Computed values

compound; symmetry; case; method; remark; result; measured
trigonal ordered TiW0.5Mo0.5S4; No. 156; As on the S site (AsS) (site 5 of 8), 1 of 24 replaced; DFT (LDA); doubtful: it includes the strain energy of another functional's geometry; substitution energy 2.4 eV; -
cubic ordered InSb0.75P0.25; No. 215; -; MACE-MPA-0+D3(BJ) (machine-learned potential); -; mean atomic volume 32 Å^3/atom; -
monoclinic Zr4GeSb7; No. 6; neutral Sb vacancy defect (VSb) (site 2 of 7), vs. pure elements, 24 atoms/cell; DFT-r2SCAN; -; E_f 2.4 eV; -
alpha-titanous chloride; -; sheet, 2-layer-thick film; PBE+D3(BJ); -; work function 5.2 eV; -
ordered Hf0.5Ti0.5Si; -; (010) film, film thickness ~10 Å, plane indexed on the ordered lattice, Ta replacing the outermost Hf atoms; DFT-PBE; -; "avg. NN distance rNN 2.505 Å; geometric thickness (center to center of the outermost atoms) 9.303 Å; substituent–host NN distance in the slab 2.472 Å"; -
tetragonal Be3FeCoZn3; No. 115; -; vdW-DF-cx; -; net spin moment 0.2 Bohr magnetons per atom; -
AlNbO4; Pbcn; (010) surface, 5.6 Å film; DFT-PBEsol; -; E_vac − E_CBM 3.5 eV; -
tetragonal NiSc; No. 123; at a (001) biaxial strain of +3%; DFT-PBEsol; -; density of states within about 0.4 eV of the Fermi energy 0.717 states/eV per atom; -
t-zirconium(IV) oxide(100) surface; -; slab thickness = 10.8 Å; HSE06@PBE; -; computed lowest direct band-gap energy E_dir 5.399 eV; ZrO2 (tetragonal, P42/nmc): smallest direct gap = 5.87 eV (film, nanostructure, 5 nm layers in Al2O3 nanolaminate, Al2O3 absorption subtracted, optical transmission and reflection)
monoclinic ordered Ba0.5Sr0.5TiO3; No. 8; -; r2SCAN+D3(BJ); -; mean atomic volume 12 Å^3/atom; -
orthorhombic In3PAs2; No. 25; -; DFT-PBEsol; -; computed energy gap 0.0 eV; In3PAs2 (alloy, F-43m): band gap = 0.7 eV (0 K, transmission edge and photoluminescence)
monoclinic GeSi2N4(010) surface; No. 11; slab thickness = 4.4 Å; DFT (LDA); -; "avg. NN distance rNN 1.687 Å; geometric slab thickness excluding atomic radii 3.624 Å; shortest interatomic distance d_min 1.604 Å"; -
rock-salt YAs; Fm-3m; neutral Li interstitial, 32-atom cell; DFT-PBEsol; -; density of states within about 0.4 eV of the Fermi energy 0.138 states/eV per atom; -
MnFeNi; Pmmm; (110) surface, 4.0 Å film; DFT-PBEsol; doubtful; "avg. NN distance rNN 2.399 Å; geometric slab thickness excluding atomic radii 2.340 Å; shortest interatomic distance d_min 2.388 Å"; -
cubic caesium (Cs); No. 229; -; WC; doubtful: the pseudopotential, basis or grid may have caused an error; density of states within about 0.4 eV of the Fermi energy 0.882 states/eV per atom; -
InGa3Sb4; R3m; -; PET-MAD-S 1.6 (machine-learned potential); -; mean atomic volume 30 Å^3/atom; -